DFT results

| crystal | symmetry | system | functional | remark | computed band gap [eV] | lab value |
|---|---|---|---|---|---|---|
| Sr$_2$Ca$_4$TeSe$_5$ | C2 | - | HSE | - | 2.8 | - |
| Na$_3$H$_2$At | I4/mmm | - | MS-PBEl | - | 3.8 | - |
| 2H-SnS$_2$ | P$\bar{3}$m1 | -0.8% uniaxial strain along [11-20] | HSE06+D3(BJ) | doubtful: the k-points may have missed a band edge, or a crossing of bands | 2.3 | unstrained SnS2 (hexagonal, P-3m1): band gap 2.22 eV (300 K) |
| NbGeAs | P4/nmm | - | HISS+SOC | - | 0.0 | - |
| MgZn3Te3Se | Amm2 | - | HSE | - | 1.6 | - |
| ordered chalcopyrite ZnSnP$_2$ | - | +1.6% uniaxial strain along [001] | MVS | - | 1.8 | unstrained ZnSnP2 (chalcopyrite, I-42d): band gap 1.45 eV |
| Zn$_6$Se$_5$O | Pm | on the lattice of Zn6S5O | HSE | - | 1.2 | - |
| Sc$_3$CoAl$_4$ | Im$\bar{3}$m | - | r²SCAN | - | 0.0 | - |
| BeZn$_2$CdSeTe$_3$ | Pm | at 8 GPa | r²SCAN+D3(BJ) | - | 1.6 | - |
| half-Heusler ZrCoAs | - | -2.4% biaxial strain in the (001) plane | HSE | - | 1.9 | - |
| Ca$_2$V$_2$O$_7$ | P$\bar{1}$ | - | PBEsol+U | - | 3.3 | band gap 2.67 eV (powder, UV-visible absorption edge) |
| CuZn$_2$Ge | P6$_3$/mmc | on the lattice of IrZn2Ge | GGA-PBEsol | - | 0.0 | - |
| BiCuSeO | P4/nmm | -1.5% biaxial strain in the (001) plane | HSE | - | 1.4 | unstrained BiCuSeO (P4/nmm): band gap 0.82 eV (powder, infrared diffuse reflectance) |
| NbAuB | P$\bar{6}$2m | on the lattice of NbNiB | HISS | - | 0.0 | - |
| La$_2$TeSeCl$_2$ | Pmm2 | - | HSE06+D3(BJ) | - | 2.8 | - |
| Sr$_2$ZnMoO$_6$ | I4/m | - | HSE | - | 3.8 | band gap 2.7 eV (powder, diffuse reflectance) |
| MgZrIrAl | F$\bar{4}$3m | on the lattice of MgZrIrIn | HSE | - | 1.2 | - |
| RbCuTe | P$\bar{6}$m2 | - | evGW0@r²SCAN | - | 1.4 | - |
| Ba4PoTe3 | Pm-3m | +0.8% biaxial strain in the (001) plane | B3LYP | - | 2.7 | - |
| ZrNi$_2$Cu$_3$ | P6/mmm | - | SOGGA | - | 0.0 | - |
| CaMn$_2$O$_8$ | P$\bar{3}$m1 | - | r²SCAN | - | 2.0 | - |
| Cr3N | P6322 | -3% biaxial strain in the (0001) plane | HSE | - | 0.0 | - |
| W2OF8 | C2/m | +3.6% biaxial strain in the (001) plane, other dimensions held | r²SCAN+rVV10 | - | 0.2 | - |
| HfTiMo2 | P4/mmm | - | HSE | - | 0.0 | - |